First-principles data

ordered Sr0.5Ca1.5Al2O5 in No. 1; SevenNet-0 (machine-learned potential); average volume per atom: 12 Å³ per atom
CrSiTe3 in No. 148; rev-vdW-DF2; average volume per atom: 27 Å³ per atom
In3Ga2As3Sb2 in F222; GAM; average volume per atom: 31 Å³ per atom
AuGa in No. 194; PET-OMat-S (machine-learned potential); average volume per atom: 19 Å³ per atom; vs lab value: AuGa (Pnma): volume 17.14 Å³/atom (diffraction)
C5Ta3W2 in No. 71; DFT (PBEsol); average volume per atom: 11 Å³ per atom
Mg3La4Ge in P4/mmm; DFT (PBEsol); average volume per atom: 29 Å³ per atom
Mo3V3W2 in No. 71; r²SCAN+SOC; average volume per atom: 15 Å³ per atom
O6SrTa2 in No. 162; DFT (PBEsol); average volume per atom: 14 Å³ per atom; vs lab value: O6SrTa2 (Pnma): volume 13.12 Å³/atom (diffraction)
CaGaNi2 in No. 194; DFT (r2SCAN); average volume per atom: 18 Å³ per atom
HfNbSn2S8 in Pm; rVV10; average volume per atom: 23 Å³ per atom
ordered MgZn0.75Cd0.25LaIn in No. 215; hybrid DFT (HSE06) (remark: doubtful: the cells may be in different spin or electronic states, so their differences needn't come from the stated change); average volume per atom: 25 Å³ per atom
ordered Al2Se2.5S0.5 in No. 8; DFT (PBEsol) (remark: doubtful: it relaxed to a cell whose proportions differ from the given one's by over 8%); average volume per atom: 24 Å³ per atom
CoIr5Nb2 in No. 139; PET-OMat-S (machine-learned potential); average volume per atom: 15 Å³ per atom
Mo3Re2S10 in No. 8; rVV10; average volume per atom: 18 Å³ per atom
InSnBi in F-43m; DFT (r2SCAN); average volume per atom: 34 Å³ per atom
Ag3PS4 in No. 31; DFT (PBEsol); average volume per atom: 21 Å³ per atom; vs lab value: volume 21.32 Å³/atom (diffraction)